First-principles data

Measurements on ScRh3 (Pm-3m) find a formation enthalpy of -206.8 kJ/mol, or -0.5358 eV/atom (powder, direct synthesis calorimetry). We ran PET-MAD (a learned potential that was trained on r2SCAN), at its own relaxed structure and not DFT's on ScRh₃ (Pm3̄m) and found that its ΔH_f is -0.65 eV per atom.
We ran LDA on ferroelectric NaNO₂ and found that its elastic stiffness c33 is 86.0 GPa, its elastic stiffness c44 is 14.4 GPa and its elastic stiffness c66 is 10.1 GPa.